First-principles data

| formula | symmetry | case | functional | remark | result | observed |
|---|---|---|---|---|---|---|
| ordered In0.6Ga0.4Te | C2/m | Fe atom occupying a Ga lattice site, 1 of 6 replaced | PBEsol | - | density of states within about 0.4 eV of the Fermi level 0.444 states/eV per atom; spin polarisation near the Fermi level -14.90 %; net spin moment of the cell 2.282 μB; largest spin moment on one atom 2.404 μB | - |
| CsLi2BiBr6 | R-3 | (11-20) surface, 3.5 Å film | PBEsol | - | ionization energy 6.46 eV | - |
| TaV2MoO6 | P1 | N substituting for O (site 2 of 2), 1 in 18 | HSE06 | doubtful | calculated widest gap near the Fermi level 0.960 eV; calculated gap between filled and empty levels 0.960 eV; net spin moment of the cell 8 μB; largest spin moment on one atom 2.467 μB | - |
| WTiSiGe3 | C2 | neutral Si-on-Ge antisite (next to 7 Ge, 2 Si, 2 Ti and 3 W), 36-atom cell | r²SCAN | - | mean outward shift of the defect site's first shell of neighbours -0.021 Å; largest shift of a host atom 0.045 Å | - |
| BaHBr2 | P2/m | neutral Br vacancy (14-fold site), simulation box of 32 atoms | DSH | - | calculated widest gap near the Fermi level 4.554 eV; calculated gap between filled and empty levels 2.096 eV; net spin moment of the cell 1 μB; largest spin moment on one atom 0.039 μB | - |
| (0001)-oriented scandium(III) telluride surface | R-3c | 13.2-Å-thick slab | HSE06 | - | mean distance to the nearest neighbour 2.873 Å; distance between the film's outermost nuclei 10.09 Å; shortest distance between two atoms 2.832 Å | - |
| lanthanum disulfide | Pnma | - | r²SCAN | - | lattice constant a 8.184 Å; lattice constant b 16.43 Å; lattice constant c 4.164 Å | a = 8.131, b = 16.34, c = 4.142 Å (diffraction, on the paper's own axes) |
| La4SbP2Se | P2/m | neutral Sb on the Se site, 32-atom host supercell, chemical potentials taken from the elemental phases | LDA | doubtful: it includes the strain energy of another functional's geometry | defect formation energy 1.59 eV | - |
| (10-10)-oriented SrAu4CuGa2 surface | R-3m | 6.3-Å-thick slab | PBEsol | - | surface energy 1.02 J/m2 | - |
| (010)-oriented Ba6PtAs2 surface | C2/m | 4.6-Å-thick slab | r²SCAN | - | electron affinity 2.14 eV | - |
| In10N2AsP3Sb4 | Pm | - | r²SCAN | doubtful: it includes the strain energy of another functional's geometry | energy of formation -0.06 eV/atom | - |
| BaLaNO | Pca21 | neutral N interstitial, 32-atom cell, from the pure elements | r²SCAN | - | defect formation energy 0.41 eV | - |
| (110)-oriented WPd5Cu4 surface | P4/mmm | 3.9-Å-thick slab | r²SCAN+SOC | - | work function 4.87 eV | - |
| indium monoxide | I4/mmm | Pb atom occupying an In lattice site, 10% Pb-doped | PBEsol | doubtful: the moment doesn't fit the electron count, so bands are partly filled on this k-mesh | net spin moment of the cell 0.556 μB; largest spin moment on one atom 0.062 μB | - |
| LaZn4 | Cmcm | - | SOGGA | - | energy of formation -0.30 eV/atom | formation enthalpy -162 kJ/mol (powder, 298 K, solution calorimetry in liquid tin) |
| Ca3YHf2As6 | C2/m | - | vdW-DF-cx | - | density of states within about 0.4 eV of the Fermi level 0.292 states/eV per atom | - |
| Bi2TeSeS | C2/m | - | HSE06+D3 | - | calculated band gap 0.83 eV | - |
| ordered Mg0.4Cd0.6Te | I-4m2 | - | HSE06 | - | lattice constant a 4.618 Å; lattice constant c 32.53 Å; density 4.901 g/cm³; mean distance to the nearest neighbour 2.816 Å; mean distance from Cd to its 4 nearest neighbours 2.841 Å | - |
| Mg4TiSiO8 | C2/m | Bi substituting for Si, 1 in 4 | r²SCAN+D3(BJ)-ATM | - | net spin moment of the cell 1 μB; largest spin moment on one atom 0.205 μB | - |
| Ca2Bi3 | C2/m | - | PBEsol | without LO-TO splitting | top optical phonon 176 cm-1 | - |
| Ti3Ge2 | P4/mbm | (100) surface, 13.5 Å film | r²SCAN | - | work function 3.91 eV | - |
| (100)-oriented ordered In0.4Ga0.6P0.8As0.2 surface | Imm2 | 8.0-Å-thick slab | PBEsol | - | electron affinity 4.10 eV | - |
| In4Ga3P6As | R3m | - | GW (G₀W₀@PBEsol) | - | calculated widest gap near the Fermi level 0.828 eV; calculated gap between filled and empty levels 0.828 eV | - |
| β-CuCNS | P6_3mc | - | HSE06 | - | calculated widest gap near the Fermi level 3.195 eV; calculated gap between filled and empty levels 3.195 eV | band gap 3.6 eV |